First-principles data

Within PET-OMat-S (machine-learned potential), Ba3S4Sr [P4/mmm, tetragonal] is found to have an elastic constant C44 of 19.51 GPa, a Poisson's ratio (Hill average) of 0.248, a longitudinal speed of sound in a polycrystal of 4.344 km/s, a transverse speed of sound in a polycrystal of 2.514 km/s and an elastic Debye temperature of 260.8 K.
BaO6ScSrTa [Cm, monoclinic] was studied in HLE16 (remark: doubtful), where its hole mass (harmonic mean over directions) equals 2.285 m_e.
Within r2SCAN+D3(BJ)-ATM, SrZrBi2O8 [C2/m] is found to have a formation energy of -1.98 eV/atom.
Within WC, Li2SrCaBi2 [P-3m1] is found to have a computed smallest direct gap of 0.585 eV.
InNSc2Y [P4/mmm, tetragonal] was studied in GGA-PBEsol, where its lowest optical phonon at the zone centre (negative if imaginary) equals 113.0 cm⁻¹, its resistivity from phonons at 300 K (in the basal plane) equals 22.93 μΩ cm, its resistivity from phonons at 300 K (along c) equals 22.49 μΩ cm, its electron-phonon coupling constant λ equals 0.178 and its electrons' mean free path at 300 K equals 9.707 nm.
VF5 [P4/n] was studied in r2SCAN+D3(BJ) (remark: without LO-TO splitting), where its highest zone-center phonon equals 785 cm-1.
NbO5V [Pmn21, orthorhombic] ((001) in-plane biaxial strain of +0.8%) was studied in HSE, where its computed smallest direct gap equals 3.611 eV.
Br2La [R3m, rhombohedral] was studied in HSE06+D3(BJ) (remark: doubtful: the average over energy may be far from the value at the Fermi level itself, and can even change the other way), where its density of states within about 0.2 eV of the Fermi level equals 1.209 states/eV per atom.
Ag2GeS3TeZn [Cm, monoclinic] (in the unit cell of Ag2ZnSnS3Te) was studied in r²SCAN, where its lowest optical phonon at the zone centre (negative if imaginary) equals 44.14 cm⁻¹.
Within optB86b-vdW, Ba2GeNi [R3m, rhombohedral] is found to have a volume of 34.5 Å³/atom.
CdHg4Se2Te3 [I-4m2, tetragonal] was studied in r²SCAN, where its volume equals 33.0 Å³/atom.
Ba3V2O8 [R-3m] (-0.5% biaxial strain in the (0001) plane) was studied in DD-r2SCANH, where its computed smallest direct gap equals 6.840 eV. When unstrained Ba3V2O8 (R-3m) is measured, the band gap is 3.8 eV (powder, diffuse reflectance).
In2LuY3Zn2 [P-4m2, tetragonal] was studied in PET-OMat-S (machine-learned potential), where its volume equals 24.5 Å³/atom.
Within GGA-PBEsol, MnFe2Co [I4/mmm] (remark: doubtful; without LO-TO splitting) is found to have a highest zone-center phonon of 263 cm-1.
Within r2SCAN+rVV10+SOC, PbSSnTe [P21/m, monoclinic] (remark: doubtful: the gap is so narrow that the bands may be inverted) is found to have an electron effective mass of 0.08 m_e.
Within PET-MAD-S 1.6 (machine-learned potential), Hf2S5SeZr [Cm, monoclinic] is found to have a formation energy of -1.73 eV/atom.